Computed values

At the LDA level, W3Mo5N8 (P-6m2) (-2.25% biaxial strain in the (0001) plane) shows a DOS near E_F (about ±0.4 eV) of 0.397 states/eV per atom. According to PW91, Ti3Co3GeSi2 (#174) has a formation energy per atom of -0.71 eV per atom. At the PET-OMAD-S (machine-learned potential) level, rock-salt zinc(II) oxide (#225) (under biaxial strain of +4.5% in the (001) plane) shows a ΔE vs. the undeformed cell of 19.92 meV per atom and a half-trace of the in-plane stress tensor (compression negative) of 6.665 GPa. According to AM05, beta-quartz germania has a conduction-band effective mass of 0.41 mₑ. At the PET-MAD-S 1.6 (machine-learned potential) level, In3P2As (Pmn21) shows a formation energy per atom of -0.37 eV per atom. According to SevenNet-l3i5 (machine-learned potential), ScRuFe2O6 (#146) has a G_Hill of 46.51 GPa, a VRH-averaged elastic modulus E of 127.9 GPa, a C11 of 248.8 GPa, a C12 of 156.8 GPa, a C13 of 134.3 GPa and a C33 of 207.8 GPa. At the r2SCAN level, Sr2TiRuO6 (P4/mmm) (+3.6% biaxial strain in the (100) plane, other dimensions held) shows a DOS near E_F (about ±0.2 eV) of 0.138 states/eV per atom, a spin polarisation in the vicinity of the Fermi level of -83.55 %, a largest single-site spin moment (m_max) of 1.442 μ_B, a ΔE vs. the undeformed cell of 38.76 meV per atom and a half-trace of the in-plane stress tensor (compression negative) of 13.41 GPa. According to LDA, L12 PdFe3 (Pm-3m) (no spin) (remark: doubtful: it includes the strain energy of another functional's geometry) has a ΔE relative to the FM-initialized calculation of 64.25 meV per Fe atom. According to Stillinger-Weber (force field), a sheet of MoTe2 (remark: without LO-TO splitting) has a maximum zone-center phonon frequency (no LO-TO splitting) of 331 cm⁻¹. According to PBEsol, Ru3Sb (#221) has a ρ_calc of 11.87 g/cm3, a nearest-neighbor distance averaged over all atoms of 2.760 Å, a unit-cell parameter a of 3.903 Å and an average nearest-neighbor distance at the 12-coordinate Ru site of 2.760 Å. At the PBEsol level, BaPbH6 (#166) (pressurized to 12 GPa) (remark: doubtful) shows a DOS near E_F (about ±0.2 eV) of 0.013 states/eV per atom. At the r2SCAN level, W4MoN5 (Cm) (+2% uniaxial strain along [100]) shows a DOS near E_F (about ±0.2 eV) of 0.519 states/eV per atom, a ΔE vs. the undeformed cell of 5.065 meV per atom and a uniaxial stress σ (positive in tension) of 7.814 GPa. At the SevenNet-0 (machine-learned potential) level, Ge3Si5 (#25) (+4.5% (001) biaxial strain, out-of-plane dimension fixed) shows a lowest zone-center optical phonon frequency (negative if imaginary) of 94.46 cm⁻¹. At the PBEsol level, cubic perovskite lead metastannate (same cell size and shape as CaSnO3) (remark: doubtful) shows a reciprocal of the direction-averaged inverse hole effective mass of 1.359 mₑ. According to r2SCAN, Sc2AlN3 (#12) has a reciprocal of the direction-averaged inverse hole effective mass of 0.354 mₑ. At the GLLB-SC level, AgBiS2 (R-3m) shows a theoretical band gap of 1.41 eV. Measurements on AgBiS2 (phase not stated) find a band gap of 0.9 eV (reflectivity). According to PBEsol, a 2D form of TiMoTe4 (uniaxially strained by +2% along a shortest lattice vector, transverse dimensions unchanged) has a nearest-neighbor distance averaged over all atoms of 2.729 Å, an out-of-plane distance between the outermost atoms of 4.156 Å, a shortest center-to-vertex distance in the Ti coordination polyhedron of 2.724 Å and a distance from Ti to its farthest first-shell neighbor of 3.344 Å. According to PBE, Ni2Ag3 (#164) has an average volume per atom of 16.4 Å^3/atom. At the PBEsol level, 2H-cuprous aluminate (#194) (under biaxial strain of +2.4% in the (0001) plane) shows an ε(0) of 9.5. As measured, unstrained CuAlO2 (R-3m) has a static permittivity of 5.5 (single crystal, along c, polarized infrared reflectance). At the r²SCAN+rVV10 level, HfNb2TiC4 (#12) shows a DOS near E_F (about ±0.2 eV) of 0.308 states/eV per atom. According to LAK, Rb2Sn2Cl3I3 (#47) (remark: doubtful: it includes the strain energy of another functional's geometry) has a formation energy per atom of -1.34 eV per atom. At the r2SCAN level, Pb3Sn (#115) shows a DOS near E_F (about ±0.2 eV) of 0.214 states/eV per atom. According to r2SCAN, LiTiO3 (#99) has a ρ_calc of 2.955 g/cm3, a nearest-neighbor distance averaged over all atoms of 1.920 Å, a unit-cell parameter a of 3.867 Å, a lattice constant c of 3.863 Å and an average nearest-neighbor distance at the 8-coordinate Li site of 2.445 Å. According to PBE+D4, a 2D form of Bi2InSbS6 has a reciprocal of the direction-averaged inverse hole effective mass of 1.016 mₑ. According to PBE, a sheet of CaSnO2 (+0.8% biaxial strain in its plane) has a VBM depth below vacuum of 3.84 eV. According to PBE+D3(BJ), SbB7N8 (#25) has a DOS near E_F (about ±0.4 eV) of 0.154 states/eV per atom. According to PBE, Sc2LuAlO6 (#146) has a Debye temperature from elastic constants of 562.2 K. At the CHGNet 0.3.0+D3(BJ) (machine-learned potential) level, Li4TaCo3O8 (#166) (-4.5% [0001] uniaxial strain) shows a ΔE vs. the undeformed cell of 5.639 meV per atom and a uniaxial stress σ (positive in tension) of -4.492 GPa. According to PBE, YFeCu (#74) (under biaxial strain of +1% in the (001) plane) has a total magnetic moment per atom of 0.44 μ_B/atom. At the LDA level, rock-salt zirconium mononitride (#225) shows a DOS near E_F (about ±0.2 eV) of 0.327 states/eV per atom and an average Fermi velocity of 10.36 10⁵ m/s. At the PBEsol level, trinickel aluminide (Ni3Al) (#225) (remark: doubtful) shows a DOS near E_F (about ±0.2 eV) of 0.759 states/eV per atom. At the PET-MAD-S 1.6 (machine-learned potential) level, Nb2HfN3 (#12) shows a formation energy per atom of -1.43 eV per atom.